DFT results

formula & symmetry & system & theory & remark & top zone-centre optical mode [cm⁻¹] & measured \\
\hline
ordered NiTe$_{0.25}$S$_{0.75}$ & Pm & uniaxial strain ε = +1.5% along [100] & r2SCAN+rVV10 & without LO-TO splitting & 361 & - \\
Cu$_{2}$NbPt & P4/mmm & - & PET-MAD-S 1.6 (machine-learned potential) & without LO-TO splitting & 212 & - \\
Lu3AlC & Pm-3m & on the lattice of Y3AlC & r²SCAN & without LO-TO splitting & 354 & - \\
BCLa$_{4}$Pd$_{2}$Zn$_{2}$ & I4/mmm & uniaxial strain ε = -1.2% along [100] & r²SCAN & without LO-TO splitting & 797 & - \\
YPtAuAg & I-4m2 & +0.5% uniaxial strain along [001] & PET-OMat-S (machine-learned potential) & without LO-TO splitting & 181 & - \\
ordered Ta$_{0.6}$Nb$_{0.4}$N & P$\bar{6}$m2 & - & PBEsol & without LO-TO splitting & 626 & - \\
LaAgSi & I41md & +2.4% biaxial strain in the (001) plane, other dimensions held & PET-MAD-S 1.6 (machine-learned potential) & without LO-TO splitting & 275 & - \\
Al$_{4}$MgSr & P6/mmm & - & PBEsol & without LO-TO splitting & 319 & - \\
BeTe & P$\bar{3}$m1 & - & optB86b-vdW & without LO-TO splitting & 471 & BeTe (F-43m): highest zone-centre phonon 461 cm⁻¹ (film, Raman scattering) \\
A15 PtTi$_{3}$ & - & - & LDA & without LO-TO splitting & 322 & - \\
MnRh$_{4}$Ta$_{3}$ & I4/mmm & - & HSE12s & without LO-TO splitting & 250 & - \\
SnGe7C4 & P3m1 & +1% uniaxial strain along [11-20], other dimensions held & PET-MAD-S 1.6 (machine-learned potential) & without LO-TO splitting & 700 & - \\
γ-TiAl & P4/mmm & - & PET-MAD-S 1.6 (machine-learned potential) & without LO-TO splitting & 334 & - \\
ScGe & Cmcm & +4.5% shear strain between [001] and [100] & HISS & without LO-TO splitting & 300 & - \\
PtNi5 & P-6m2 & -0.75% biaxial strain in the (0001) plane & HSE06 & doubtful: the run may have ended in a false, metastable or unconverged electronic or spin state; without LO-TO splitting & 355 & - \\
CoFI & P2$_{1}$/m & - & rVV10 & without LO-TO splitting & 349 & - \\
HfO$_{3}$Zn & R3c & - & r2SCAN+D3(BJ)-ATM & without LO-TO splitting & 763 & - \\
Ag5Cu & Pmmm & - & PET-MAD-S 1.6 (machine-learned potential) & without LO-TO splitting & 166 & - \\
Al$_{3}$SnZn$_{2}$ & P4/mmm & - & PET-MAD-S 1.6 (machine-learned potential) & without LO-TO splitting & 232 & - \\
CNRu$_{2}$Ta$_{2}$ & Pm & - & PET-OMat-S (machine-learned potential) & without LO-TO splitting & 606 & - \\
ordered La$_{2}$Se$_{2.5}$S$_{0.5}$ & P$\bar{1}$ & - & PET-MAD-S 1.6 (machine-learned potential) & without LO-TO splitting & 229 & - \\
Pt$_{3}$RuSr$_{8}$ & Pm$\bar{3}$m & - & r²SCAN & without LO-TO splitting & 150 & - \\
GaN$_{4}$Sc$_{2}$Y & C2/m & - & HSE06 & without LO-TO splitting & 659 & - \\
S$_{5}$SnZn$_{4}$ & Imm2 & - & MACE-MPA-0 (machine-learned potential) & without LO-TO splitting & 298 & - \\
K$_{4}$Sb$_{2}$Zn & R$\bar{3}$m & - & r²SCAN & without LO-TO splitting & 285 & - \\
t-O$_{2}$Zr & - & uniaxial strain ε = -2% along [001] & PBEsol & without LO-TO splitting & 664 & unstrained O2Zr (tetragonal, P42/nmc): highest zone-centre phonon 648 cm⁻¹ (powder, Raman spectroscopy) \\
AlGa$_{2}$NP$_{2}$ & P3m1 & - & PBEsol & without LO-TO splitting & 673 & - \\
inverse perovskite InNTi$_{3}$ & - & under biaxial strain of +2% in the (001) plane, other dimensions fixed & vdW-DF3-opt1 & without LO-TO splitting & 578 & - \\
Al4NP2As & R3m & - & GFN1-xTB (tight binding) & without LO-TO splitting & 561 & - \\
BaBrPtSr & P2$_{1}$/m & cell parameters taken from BaSrPtI & PBEsol & without LO-TO splitting & 127 & - \\
WMoO6 & R3m & - & PET-MAD-S 1.6 (machine-learned potential) & without LO-TO splitting & 1032 & - \\
CHfNNb & P$\bar{6}$m2 & - & PET-MAD-S 1.6 (machine-learned potential) & without LO-TO splitting & 712 & - \\